{"formula": "copper aluminum silicide Cu4AlSi", "sg": "C2/m", "xc": "r²SCAN", "volume [Å³/atom]": 12.0}
{"formula": "lithium niobium molybdenum oxide Li2NbMoO6", "sg": "R3", "xc": "r²SCAN", "volume [Å³/atom]": 10.4}
{"formula": "BiCdO3", "sg": "R3", "xc": "r²SCAN", "volume [Å³/atom]": 14.4}
{"formula": "SiAs", "sg": "C2/m", "case": "no spin", "xc": "r2SCAN+rVV10", "volume [Å³/atom]": 23.4}
{"formula": "InAsS", "sg": "Pnma", "xc": "r2SCAN+rVV10", "volume [Å³/atom]": 24.7}
{"formula": "Ba2TiNb2WO12", "sg": "P1", "xc": "r2SCAN+rVV10", "volume [Å³/atom]": 13.5}
{"formula": "cesium copper oxide Cs3CuO2", "sg": "P41212", "xc": "r2SCAN+U", "volume [Å³/atom]": 27.4}
{"formula": "Zr5BrCl3", "sg": "P3m1", "xc": "r²SCAN", "volume [Å³/atom]": 23.9}
{"formula": "Cs2Hg2CdSe3S", "sg": "C2/m", "xc": "r²SCAN", "volume [Å³/atom]": 32.5}
{"formula": "copper germanide Cu3Ge", "sg": "P63cm", "xc": "r²SCAN", "volume [Å³/atom]": 12.9}
{"formula": "tantalum iron antimonide Ta9Fe11Sb10", "sg": "P-4m2", "xc": "r²SCAN", "volume [Å³/atom]": 17.1}
{"formula": "Cs2LiAsO3", "sg": "P21/m", "xc": "HSE", "volume [Å³/atom]": 22.6}
{"formula": "perovskite CuSeO3", "sg": "Pnma", "observed": "CuSeO3 (P-1): volume = 13.20 Å³/atom (diffraction)", "xc": "r2SCAN+U", "volume [Å³/atom]": 11.7}
{"formula": "Sc2ZrRu3 intermetallic", "sg": "Cmmm", "xc": "r²SCAN", "volume [Å³/atom]": 16.6}
{"formula": "thallium molybdenum fluoride Tl3MoF6", "sg": "P21/c", "xc": "r2SCAN+U", "volume [Å³/atom]": 19.4}
{"formula": "tantalum vanadium phosphide TaV2P", "sg": "Cmcm", "xc": "r²SCAN", "volume [Å³/atom]": 13.9}
{"formula": "gadolinium bismuth iron oxide GdBiFe2O6", "sg": "Pmn21", "xc": "HSEsol", "volume [Å³/atom]": 11.4}
{"formula": "orthorhombic CaTiO3", "observed": "volume = 11.18 Å³/atom (diffraction)", "xc": "r²SCAN", "volume [Å³/atom]": 11.1}
{"formula": "Y5N3S2", "sg": "R-3m", "xc": "r²SCAN", "volume [Å³/atom]": 17.1}
{"formula": "gallium aluminum arsenide GaAl2As3", "sg": "P63mc", "xc": "r2SCAN+rVV10", "volume [Å³/atom]": 22.6}
{"formula": "Mg2VN2F", "sg": "P63/mmc", "xc": "r²SCAN", "volume [Å³/atom]": 9.8}
{"formula": "lead telluride PbTe", "sg": "P63/mmc", "observed": "PbTe (Fm-3m): volume = 29.18 Å³/atom (diffraction)", "xc": "r2SCAN+rVV10", "volume [Å³/atom]": 34.4}
{"formula": "thallium vanadium selenide Tl3VSe4", "sg": "Pnma", "xc": "r²SCAN", "volume [Å³/atom]": 31.4}
{"formula": "Cd8SbAsP2I4", "sg": "C2", "xc": "r2SCAN+rVV10", "volume [Å³/atom]": 35.1}